Simulation summary

- LuCuAl (P-62m): r2SCAN G-modulus 54 GPa, elastic modulus (E) 136 GPa
- beta-Y2Si2O7: r2SCAN G-modulus 62.4 GPa, elastic modulus (E) 164 GPa [observed: shear modulus = 65 GPa, Young's modulus = 188 GPa (beta (type C), ceramic, 300 K, nanoindentation)]
- Ho5O5Br3Cl2 (R-3m): r²SCAN+rVV10 G-modulus 22 GPa, elastic modulus (E) 57 GPa
- Heusler Ni2ZrIn: r2SCAN G-modulus 59 GPa, elastic modulus (E) 157 GPa